First-principles data

Formula & Symmetry & Method & Remark & Result & experiment \\
\hline
B₄Ta₃V & Pmm2, No. 25 & MACE-MPA-0 (machine-learned potential) & - & min. optical phonon freq. at Γ (imag. as negative) 120.3 cm⁻¹ & - \\
Mn3Co4Si & P4/mmm & SevenNet-l3i5 (machine-learned potential) & doubtful: it relaxed to a cell whose proportions differ from the given one's by over 8%; without LO-TO splitting & highest phonon wavenumber at q = 0 (without LO–TO splitting) 338 cm⁻¹ & - \\
C₂MoTa & P6̄m2, No. 187 & AM05 & - & volume 11 Å3/atom & - \\
KCo2Se2 & I4/mmm & PBEsol+SOC & - & density of states N(E) averaged over approximately E_F ± 0.2 eV 0.799 states/eV per atom; maximum atom-resolved spin moment 0.786 μ_B; largest magnitude of the atomic orbital moment μ_L 0.019 μ_B & ordered moment 0.6 μB (for Co, give or take 0.1, at 3.5 K, by neutron diffraction, on a powder) \\